DFT results

Task: estimate the DFT (r2SCAN) result for tetragonal CsMn$_{2}$P$_{2}$ (I4/mmm, #139).
Answer: largest atomic moment 3.51 μB, magnetisation 0.00 T, size of the spin polarisation at Fermi level 0.00 % and lead of parallel spins over the best other order -260 meV per magnetic atom
In experiments on CsMn2P2 (I4/mmm), the ordered moment is 2.94 μB (for Mn, at 3.5 K, by neutron diffraction, on a powder).

Task: estimate the DFT (r2SCAN) result for trigonal CaNi$_{2}$F$_{6}$ (P-31m, #162) (remark: the magnetic order is undecided).
Answer: largest atomic moment 1.72 μB, magnetisation 0.41 T and lead of parallel spins over the best other order 0.0 meV per magnetic atom